Calculated properties

Crystal; Space group; Case; Functional; Remark; Result; experimental value
BaTi2O5 (barium dititanate); C2/m, No. 12; +1.12% shear strain between [100] and [010]; HSE06; -; calculated smallest direct gap 3.870 eV; -
Mn3Fe7Co2Pd2; P4mm; on the lattice of Mn3Fe7Pt2Pd2; PBEsol; doubtful: the cells may be in different spin or electronic states, so their differences needn't come from the stated change; mean distance to the nearest neighbour 2.550 Å; -
MoP (molybdenum phosphide); P6_3/mmc, No. 194; -2% biaxial strain in the (0001) plane; r2SCAN; without LO-TO splitting; highest zone-center phonon frequency 468 cm⁻¹; unstrained MoP (P-6m2): highest zone-centre phonon 409 cm⁻¹ (single crystal, Raman at room temperature)
Zr3Rh2Pt; P4/mmm, No. 123; -; HSE06; -; bulk modulus 176 GPa; -
CdGa2; I4/mmm, No. 139; -; RPA@r2SCAN; -; formation energy 0.09 eV per atom; -
InAlSbAs; Pmm2, No. 25; -; PBEsol; -; mean electron effective mass 0.04 electron masses; -
In3BP4; Amm2, No. 38; -; r2SCAN; -; calculated smallest direct gap 0.330 eV; -
Co4Pt5In; P4/mmm, No. 123; -; HSE06; doubtful: the cell isn't fully relaxed; net magnetic moment 1.04 μB per atom; -
Sc2ZnSnN4; Pm, No. 6; -; PBEsol; doubtful; "mean electronic relative permittivity 7.283; long-wavelength refractive index (mean over directions) 2.699"; -
Cu2AgInTiSe4; P-42m; -; PBEsol; -; mean electron effective mass 0.67 electron masses; -
Pt4Cu3; R3, No. 146; -; PET-MAD-S 1.6 (machine-learned potential); -; formation energy -0.12 eV per atom; -
YZrCo2; P4/mmm, No. 123; -; MACE-MPA-0 (machine-learned potential); -; volume 17.6 Å³ per atom; -